First-principles data

According to SOGGA, lanthanum lutetium oxide (LaLuO3) (P-6m2) has a theoretical minimum direct energy gap of 1.975 eV. In experiments on LaLuO3 (Pnma), the optical gap is 5.6 eV (at an unstated temperature, on a single crystal).
At the DFT-PBEsol level, Na2PbSnCl6 (R3) (-1% strain applied along the [0001] axis) shows a theoretical minimum direct energy gap of 3.159 eV.
At the DFT-HSE06 level, Sr2ZnO2Br2 (C2/m) shows a theoretical minimum direct energy gap of 5.094 eV.
According to DFT-HSE06, Rb2NaNbO4 (I-42m) has a theoretical minimum direct energy gap of 4.934 eV, a Voigt–Reuss–Hill shear modulus of 6.76 GPa, a modulus of elasticity (Hill average) of 18.97 GPa, a single-crystal elastic constant C11 of 35.79 GPa, a single-crystal elastic constant C12 of 24.31 GPa and a single-crystal elastic constant C13 of 27.95 GPa.
At the HSE12+SOC level, Ba2ZnGe (Fm-3m) (fixed Ba2ZnSn cell) (remark: doubtful) shows a theoretical minimum direct energy gap of 0.487 eV.
According to DFT-HSE06, Al8P5Sb3 (Pm) (+2.25% biaxial strain in the (010) plane) has a theoretical minimum direct energy gap of 1.114 eV, a strain energy Es of 11.31 meV per atom and an average of the two in-plane principal stresses (tension taken as positive) of 3.375 GPa.
At the DFT-HSE06 level, Ba2SrCaS4 (P2/m) (+0.75% uniaxial strain along [100]) shows a theoretical minimum direct energy gap of 3.141 eV, a strain energy Es of 0.337 meV per atom and a longitudinal stress in uniaxial tension (+) or compression (−) of 0.498 GPa.
According to DFT (LDA), ordered Ga0.8Al0.2P0.4As0.6 (R3m) ((0001) biaxial strain, ε∥ = +3%, ε⊥ = 0) has a theoretical minimum direct energy gap of 0.393 eV.
According to DFT-HSE06, ordered Hg0.75Cd0.25S0.5Se0.5 (Cmm2) (fixed Hg3ZnS2Se2 cell) has a theoretical minimum direct energy gap of 0.558 eV.
At the mBEEF level, KLi2Sb (R-3m) shows a theoretical minimum direct energy gap of 1.289 eV.
At the vdW-DF3-opt1 level, ordered Mg0.2Cd0.8Te (R3m) shows a theoretical minimum direct energy gap of 0.743 eV.
According to revPBE0, CsPbO6I (P312) (at 20 gigapascals) has a theoretical minimum direct energy gap of 3.365 eV.
At the ωB97X level, GaAsO4 (Cmmm) shows a theoretical minimum direct energy gap of 7.942 eV.
According to DFT-HSE06, YSbO4 (I41/a) has a theoretical minimum direct energy gap of 4.541 eV.
According to SOGGA11-X, β-tellurium(VI) oxide ((0001) plane strained biaxially by -3%) has a theoretical minimum direct energy gap of 5.330 eV, a strain energy Es of 12.33 meV per atom and an average of the two in-plane principal stresses (tension taken as positive) of -5.583 GPa.
According to DFT-HSE06, InAl2As3 (Imm2) ((001) plane strained biaxially by -3.6%) has a theoretical minimum direct energy gap of 2.024 eV, a strain energy Es of 22.99 meV per atom and an average of the two in-plane principal stresses (tension taken as positive) of -4.309 GPa.
According to TM, Y2TeSeF2 (C2/m) has a theoretical minimum direct energy gap of 1.069 eV.
At the DFT-HSE06 level, Na6OTe2 (P-3m1) shows a theoretical minimum direct energy gap of 2.408 eV and a hole effective mass (harmonic mean over directions) of 0.995 m_0.
According to DFT (LDA), TiSiC2 (P3m1) (-3% [0001] uniaxial strain, lateral dimensions fixed) has a theoretical minimum direct energy gap of 1.010 eV.
At the DFT-HSE06 level, RbClF (I4/mmm) shows a theoretical minimum direct energy gap of 4.933 eV.
At the DFT (LDA) level, ordered Ga0.5Al0.5N (P3m1) ((10-10) biaxial strain, ε∥ = +2.4%, ε⊥ = 0) shows a theoretical minimum direct energy gap of 2.535 eV.
According to DFT-HSE06, Mg2SiO4 (Fd-3m) (-2.4% biaxial strain in the (001) plane) has a theoretical minimum direct energy gap of 7.277 eV. As measured, unstrained Mg2SiO4 (forsterite, Pnma) has a band gap of 8.8 eV (298 K, approximate value).
According to DFT-PBEsol, Na2SrSnBr6 (R3) (fixed Na2CaSnBr6 cell) has a theoretical minimum direct energy gap of 3.347 eV.
According to DD-r²SCANH, AgInSiTe4 (I-4) has a theoretical minimum direct energy gap of 2.026 eV.